orthorhombic yttrium orthoniobate in Cmmm, no. 65 | DFT (PBE) | atomic volume 13.4 Å³ per atom [expt.: YNbO4 (C2/c): volume 12.36 Å³/atom (diffraction)]
tetragonal La2ScAlO6 in I4/m, no. 87, ε_[100] = -1%, uniaxial | MACE-MPA-0 (machine-learned potential) | atomic volume 12.2 Å³ per atom
PbFe2SnO6 in R3, -0.8% uniaxial strain along [0001] | PET-OMat-S (machine-learned potential) | atomic volume 12.5 Å³ per atom
hexagonal ZrCo3B2 in P6/mmm, no. 191, ε_[11-20] = +2%, uniaxial | DFT (r2SCAN) | N(E) within ~0.2 eV of E_F 0.504 states/eV per atom | uniaxial tensile stress (negative in compression) 6.000 GPa
CuAu-ordered InGaSb2, under biaxial strain of -1% in the (001) plane | CHGNet 0.3.0 (machine-learned potential) | lowest optical-branch frequency at the BZ center (negative for an imaginary mode) 31.76 cm⁻¹
orthorhombic InAlPSb in Pmm2, no. 25, under biaxial strain of -1% in the (001) plane | DFT (PBE) | unit-cell parameter a 4.204 Å | unit-cell parameter b 4.272 Å | lattice constant c 6.133 Å | mass density 4.441 g/cm3 | avg. NN distance r_NN 2.538 Å | shortest Sb–neighbor distance in the first coordination shell 2.647 Å
monoclinic WMoO6 in P21, no. 4, under biaxial strain of -1% in the (001) plane | PET-MAD-S 1.6 (machine-learned potential) | atomic volume 13.8 Å³ per atom
hexagonal GeSiC2 in P-6m2, no. 187, ε_[0001] = +1%, uniaxial | vdW-DF-cx | hole conductivity effective mass (directional harmonic mean) 0.473 m_0
tetragonal RbMg2AsSe in I-4m2, no. 119 | DFT (PBEsol) | mass density 3.010 g/cm3 | avg. NN distance r_NN 2.671 Å | unit-cell parameter a 4.665 Å | Mg-site bond length averaged over the 3 nearest neighbours 2.566 Å
Ge2SbAlS5, 2D slab, strained -1.6% along both in-plane axes | DFT (PBE) (remark: doubtful) | electron affinity (EA) 4.13 eV
tetragonal Sc4YN5 in I4/mmm, no. 139 | DFT (r2SCAN) | E_form -2.10 eV atom⁻¹
beta-titanium | GFN1-xTB (tight binding) | atomic volume 17.8 Å³ per atom [expt.: volume 17.68 Å³/atom (298 K, diffraction)]